| Crystal | Symmetry | Case | Functional | Result | measured |
|---|---|---|---|---|---|
| Nb2MoN3 | P-6m2 | at 4 GPa | LDA | cell parameter a 2.888 Å; c 8.431 Å; density 8.831 g cm⁻³; average nearest-neighbor distance 2.174 Å; average distance from the Mo site to its 6 nearest neighbors 2.158 Å | - |
| orthorhombic HfTi3O8 | Cmmm | +0.75% biaxial strain parallel to (010) | PBEsol | cell parameter a 6.600 Å; b-axis length 6.576 Å; c 6.071 Å; density 5.673 g cm⁻³; average nearest-neighbor distance 1.967 Å; smallest first-neighbour distance of oxygen 1.951 Å | - |
| HfTiN | Pmn21 | - | PBE | cell parameter a 3.149 Å; b-axis length 5.206 Å; c 5.115 Å; density 9.517 g cm⁻³; average nearest-neighbor distance 2.145 Å | - |
| tetragonal HfV2H4 | I4_1/a | -0.5% biaxial strain parallel to (001) | r2SCAN | cell parameter a 5.363 Å; c 7.833 Å; density 8.383 g cm⁻³; average nearest-neighbor distance 1.821 Å; smallest first-neighbour distance of vanadium 1.789 Å; maximum first-shell bond length around vanadium 1.817 Å | - |
| thortveitite-type Mg2As2O7 | C2/m | -1.5% biaxial strain in the (010) plane | PBE | cell parameter a 6.548 Å; b-axis length 8.789 Å; c 4.757 Å; density 3.874 g cm⁻³; average nearest-neighbor distance 1.766 Å; smallest first-neighbour distance of oxygen 1.692 Å | Mg2As2O7 (C2/m): a = 6.567, b = 8.524, c = 4.739 Å (X-ray diffraction, on the paper's own axes); unstrained Mg2As2O7 (thortveitite type, C2/m): density = 3.982 g/cm³ (directly measured density) |
| orthorhombic SrInMnO4 | Pnma | - | PBE+U | cell parameter a 7.633 Å; b-axis length 5.824 Å; c 10.17 Å | - |
| ScBN2 | Cm | - | PBE | cell parameter a 14.90 Å; b-axis length 2.877 Å; c 5.775 Å; density 3.553 g cm⁻³; average nearest-neighbor distance 1.714 Å; angle β between the conventional lattice vectors a and c 108.4 deg | - |
| orthorhombic HfSnO4 | Cmmm | +1% biaxial strain parallel to (001) | PBE | cell parameter a 6.915 Å; b-axis length 6.966 Å; c 3.203 Å; density 7.773 g cm⁻³; average nearest-neighbor distance 2.094 Å; smallest first-neighbour distance of oxygen 2.086 Å | - |
| tetragonal Hf3ZrO8 | P-4m2 | -2% biaxial strain parallel to (001) | PBE | cell parameter a 3.535 Å; c 10.58 Å; density 9.484 g cm⁻³; average nearest-neighbor distance 2.058 Å; smallest first-neighbour distance of oxygen 2.058 Å; maximum first-shell bond length around oxygen 2.059 Å | - |
| monoclinic TaNbAl4 | P2 | - | PBE | cell parameter a 5.090 Å; b-axis length 7.051 Å; c 8.470 Å; density 6.260 g cm⁻³; average nearest-neighbor distance 2.695 Å; angle β between the conventional lattice vectors a and c 91.90 deg | - |
| TaWSe4 | P-6m2 | +1% biaxial strain in the (0001) plane | PBE+D3(BJ) | cell parameter a 3.397 Å; c 12.47 Å; density 9.073 g cm⁻³; average nearest-neighbor distance 2.572 Å; smallest first-neighbour distance of tantalum 2.588 Å; maximum first-shell bond length around tantalum 2.588 Å | unstrained W0.50Ta0.50Se2 (alloy, CdCl2 type, R-3m): density = 8.999 g/cm³ (powder, X-ray density) |
| trigonal Mg4GeSiO8 | P3m1 | uniaxial [0001] strain of -0.8% | PBEsol | cell parameter a 5.981 Å; c 4.832 Å; density 3.615 g cm⁻³; average nearest-neighbor distance 1.806 Å; smallest first-neighbour distance of germanium 1.725 Å; maximum first-shell bond length around germanium 1.788 Å | - |
| tetragonal SmRuSi | P4/nmm | - | PBEsol | cell parameter a 4.204 Å; c 6.677 Å; density 7.868 g cm⁻³; average nearest-neighbor distance 2.616 Å; smallest first-neighbour distance of ruthenium 2.398 Å; maximum first-shell bond length around ruthenium 2.398 Å | a = 4.183, c = 6.686 Å (diffraction) |
| Zn3S2Se | C222 | - | PBE | cell parameter a 3.836 Å; b-axis length 6.762 Å; c 8.866 Å; density 4.899 g cm⁻³; average nearest-neighbor distance 2.417 Å; smallest first-neighbour distance of sulfur 2.399 Å | - |
| orthorhombic MnReO5 | Pnma | - | PBE+U | cell parameter a 12.00 Å; b-axis length 5.519 Å; c 7.021 Å | - |
| tetragonal Sr2ZrRuO6 | I4/m | - | PBE | cell parameter a 5.698 Å; c 8.167 Å; density 5.805 g cm⁻³; average nearest-neighbor distance 2.137 Å; smallest first-neighbour distance of zirconium 2.082 Å; maximum first-shell bond length around zirconium 2.086 Å | - |
| rhombohedral Ga4C | R-3m | +1% biaxial strain parallel to (0001) | r2SCAN | cell parameter a 7.580 Å; c 17.06 Å; density 5.122 g cm⁻³; average nearest-neighbor distance 2.055 Å; smallest first-neighbour distance of gallium 2.109 Å; maximum first-shell bond length around gallium 2.663 Å | - |
| trigonal Mg5NdCr4 | P-3m1 | - | PBE | cell parameter a 4.834 Å; c 11.35 Å | - |
| triclinic InGa3Al2P2As4 | P1 | P1 ordering, 50% unlike pairs | PBEsol | cell parameter a 6.925 Å; b-axis length 6.925 Å; c 6.932 Å; density 4.516 g cm⁻³; average nearest-neighbor distance 2.408 Å | - |
| rhombohedral Co2PCl | R3m | - | rev-vdW-DF2 | cell parameter a 3.422 Å; c 19.54 Å; density 4.633 g cm⁻³; average nearest-neighbor distance 2.202 Å; smallest first-neighbour distance of chlorine 2.338 Å; maximum first-shell bond length around chlorine 2.338 Å | - |
| 1T-TaSe2 | - | - | PBE+D3(BJ) | cell parameter a 3.438 Å; c 6.140 Å; density 8.953 g cm⁻³; average nearest-neighbor distance 2.595 Å; smallest first-neighbour distance of selenium 2.595 Å; maximum first-shell bond length around selenium 2.595 Å | a = 3.477, c = 6.272 Å (1T), density = 8.569 g/cm³ (1T) |
| tetragonal YNbO4 | I-4m2 | uniaxial [110] strain of +1% | PBEsol | cell parameter a 4.000 Å; c 10.91 Å; density 4.675 g cm⁻³; average nearest-neighbor distance 2.008 Å; smallest first-neighbour distance of yttrium 2.144 Å; maximum first-shell bond length around yttrium 2.144 Å | unstrained YNbO4 (β-fergusonite, C2/c): density = 5.57 g/cm³ (calculated from cell) |
| trigonal Ru5Rh | P-3m1 | +1.2% biaxial strain parallel to (0001) | PBE | cell parameter a 2.756 Å; c 25.62 Å; density 11.99 g cm⁻³; average nearest-neighbor distance 2.648 Å; smallest first-neighbour distance of rhodium 2.694 Å; maximum first-shell bond length around rhodium 2.756 Å | - |
| Ta5TiC6 | C2/m | +1.2% biaxial strain in the (001) plane | PBEsol | cell parameter a 13.79 Å; b-axis length 3.167 Å; c 6.217 Å; density 12.90 g cm⁻³; average nearest-neighbor distance 2.209 Å; smallest first-neighbour distance of titanium 2.205 Å | - |